DFT results

Calculations on the (100) face of LaZnAs2 in P4/nmm, #129 (8.1 Å thick) with GAM yield a calculated E_gap of 0.00 eV.

Calculations on the (11-20) surface of MoZnInF6 in P312 (11.0 Å film) with r2SCAN+rVV10 yield a maximum local spin moment of 1.952 μ_B.

Experimentally, Na3PS4 (P-421c) has a band gap of 4.05 eV (powder, UV-vis diffuse reflectance). With HSE, we obtain for Na3PS4 in Pmn21 a calculated E_gap of 4.05 eV.

With HSE, we obtain for Y3Cu3Sb4 in I-43d a calculated largest eigenvalue gap in the neighborhood of the Fermi level of 0.645 eV and a calculated ε(lowest unoccupied) − ε(highest occupied) of 0.645 eV.

With BLYP, we obtain for a substitutional Sn impurity at the Ta site (SnTa) (site 2 of 2) in LaLuTa2O8 in P2, #3 (1 in every 4 substituted) a calculated largest eigenvalue gap in the neighborhood of the Fermi level of 3.832 eV and a calculated ε(lowest unoccupied) − ε(highest occupied) of 0.000 eV.

Calculations on a neutral O vacancy (VO) (site 3 of 3) in Ba2LaTi2O7 in I4/mmm, #139 (24-atom supercell, referenced to the pure elements) with LDA (remark: doubtful: it includes the strain energy of another functional's geometry) yield an E_f of 6.44 eV.

Calculations on a neutral Pd vacancy (Vac_Pd) (site 1 of 4) in Nb2VPd9 in P4/mmm, #123 (supercell of 24 atoms) with r²SCAN yield a mean outward relaxation of the nearest neighbours around the defect of -0.016 Å and a maximum change in position of a host atom of 0.030 Å.

Calculations on a neutral Au-on-Pd antisite in Pd2Au in I4/mmm (27-atom cell) with HSEsol yield an average DOS within approximately ±0.4 eV of the Fermi level of 0.691 states/eV per atom.

With vdW-DF3-opt1, we obtain for the (11-20) face of cesium dibromoiodate(I) in R-3m, #166 (16.1 Å thick) a surface energy σ of 0.18 J/m^2.

With r²SCAN, we obtain for a neutral Mg vacancy (VMg) in MgInBr3 in Pnma, #62 (supercell of 40 atoms) a mean outward relaxation of the nearest neighbours around the defect of 0.206 Å and a maximum change in position of a host atom of 1.352 Å.

Calculations on the (100) face of thallium gallium selenide in I4/mcm, #140 (4.0 Å thick) with r²SCAN yield an ionization potential (IP) of 5.82 eV.

Calculations on Ti2FeIr2PdZnGa in I212121, #24 with HSE yield a magnetic moment per atom of 0.24 μB/atom.